Calculated properties

Ga3PBi2 (Imm2, orthorhombic) by DFT (PBE) -> minimum optical phonon frequency ω_min at the Γ point (imaginary modes negative) 36.28 cm-1
LiAuTa2O6 (R3, rhombohedral) by DFT (PBE) -> mass per unit volume 9.241 g/cm³, average nearest-neighbor distance ⟨dNN⟩ 2.008 Å, a 5.395 Å, c-axis length 14.15 Å, mean bond length between the Au site and its 3 nearest neighbours 2.310 Å
Nb3W3Co6Pt (Cm, monoclinic) by DFT (PBEsol) -> mass per unit volume 13.28 g/cm³, average nearest-neighbor distance ⟨dNN⟩ 2.467 Å, a 8.378 Å, length of lattice vector b 4.798 Å, c-axis length 9.034 Å, interaxial angle β in the conventional cell 108.3 deg
CdZnTe2 (P3m1, trigonal), -0.75% (0001) biaxial strain by CHGNet 0.3.0 (machine-learned potential) -> E_strained − E_unstrained 0.346 meV atom⁻¹, average in-plane stress (tensile positive) -0.226 GPa
SnSiO4 (I-4) by PW91 (remark: doubtful) -> harmonic mean of the directional hole effective masses 4.937 m_e
Sb2SSeTe (R3m, rhombohedral) by PBE+D3(BJ) -> a 4.054 Å, c-axis length 28.27 Å, mass per unit volume 5.970 g/cm³, average nearest-neighbor distance ⟨dNN⟩ 2.820 Å
In10GaSn (C2, monoclinic), +2.4% biaxial strain in (001), no Poisson relaxation by DFT (PBE) -> average nearest-neighbor distance ⟨dNN⟩ 3.370 Å, d_min(Ga–first shell) 3.345 Å, largest Ga–ligand distance in the first coordination shell 3.473 Å
CsRbSr2Cl6 (Amm2, orthorhombic), -0.5% (001) biaxial strain by DFT (r2SCAN) -> largest Sr–ligand distance in the first coordination shell 2.923 Å, perpendicular strain ε⊥ along the (001) normal 0.783 %
Al3Co (Pm-3m) by PET-OMat-S (machine-learned potential) -> E_form -0.22 eV atom⁻¹; vs measured: Al3Co (phase not stated): formation enthalpy = -36.4 kcal/mol (298 K)
fcc Cu by DFT (r2SCAN) -> near-Fermi-level density of states (DOS, window half-width ≈ 0.2 eV) 0.286 states/eV per atom, average band velocity magnitude at EF 11.39 10⁵ m/s, G_Hill 57.54 GPa, VRH-averaged elastic modulus E 154.4 GPa, single-crystal elastic constant C11 201.1 GPa, single-crystal elastic constant C12 143.8 GPa; vs measured: shear modulus = 45 GPa (291 K), Young's modulus = 120 GPa (hard drawn), C11 = 168.4 GPa (cubic, single crystal, 298 K), C12 = 121.4 GPa (cubic, single crystal, 298 K)
PdTaNbS6, 2D form, in-plane strain: +1%, biaxial by MACE-MPA-0 (machine-learned potential) -> E_strained − E_unstrained 2.709 meV atom⁻¹, avg. in-plane σ2D (tension > 0) 1.274 N/m
InGaAlN3 (Cm, monoclinic), -1.5% biaxial strain in (001), no Poisson relaxation by DFT (PBEsol) -> E_strained − E_unstrained 7.304 meV atom⁻¹, average in-plane stress (tensile positive) -6.315 GPa
SnSi2O6 (C2, monoclinic) by r2SCAN+rVV10 -> V/N 13.6 Å³/atom
ZrSe2, sheet, on the lattice of PtSe2 by hybrid DFT (HSE06) -> calculated minimum direct energy gap 1.797 eV
CuPt-ordered InGaP2, -2.4% (10-10) biaxial strain by GFN1-xTB (tight binding) -> V/N 23.4 Å³/atom
α-cristobalite GaPO4 by DFT (PBE) -> calculated minimum direct energy gap 4.608 eV; vs measured: GaPO4 (P3121): band gap = 7.1 eV
delafossite AgInO2 (R-3m, rhombohedral) by HSE06+D4 -> calculated bandgap 1.63 eV; vs measured: band gap = 2.0 eV
SrAl2TiO6 (I-42m) by PBE+U -> harmonic mean of the directional hole effective masses 1.040 m_e
NiCu (P-6m2) by WC -> magnetic moment 0.00 μB per atom
TiTaRu2 (P4/mmm, tetragonal) by DFT (r2SCAN) -> V/N 15.0 Å³/atom
Mg (Im-3m) by DFT (PBEsol) -> near-Fermi-level density of states (DOS, window half-width ≈ 0.2 eV) 0.424 states/eV per atom
CaSbBr (Fmmm) by PET-MAD-S 1.6 (machine-learned potential) -> V/N 29.1 Å³/atom
NiAg2Cu4 (I4mm, tetragonal), at 12 GPa by DFT (PBEsol) -> V/N 11.9 Å³/atom
ZrTiNi2Si4 (Pm), +3% biaxial strain in the (010) plane by PET-OMat-S (machine-learned potential) -> V/N 14.3 Å³/atom
ScZnTlC2 (P-4m2, tetragonal) by DFT (PBEsol) -> E_form 0.70 eV atom⁻¹
ScMnCo (Imma) by BLYP (remark: not the ground state) -> magnetic moment 0.40 μB per atom
LiAlS2 (P3m1), +1.5% biaxial strain in the (0001) plane by WC -> minimum optical phonon frequency ω_min at the Γ point (imaginary modes negative) 84.33 cm-1
HfZrO4 (Pmmn, orthorhombic) by DFT (PBE) -> calculated bandgap 4.19 eV
Li2CaSi (P4/mmm, tetragonal), P4/mmm site ordering, fraction of unlike pairs = 33% by DFT (PBE) -> mass per unit volume 1.624 g/cm³, average nearest-neighbor distance ⟨dNN⟩ 2.767 Å
Ag2AlBC2 (P-6m2, hexagonal) by rev-vdW-DF2 (remark: doubtful: it includes the strain energy of another functional's geometry) -> E_form 0.73 eV atom⁻¹
Si2GeSn (P-4m2, tetragonal), +1.2% (001) biaxial strain by DFT-LDA -> E_strained − E_unstrained 2.461 meV atom⁻¹, average in-plane stress (tensile positive) 1.442 GPa
Ta2O5 (I4/mmm, tetragonal) by SevenNet-l3i5+D3(BJ) (machine-learned potential) -> E_form -2.65 eV atom⁻¹; vs measured: Ta2O5 (β): formation enthalpy = -489 kcal/mol (powder, 298.15 K, combustion bomb calorimetry)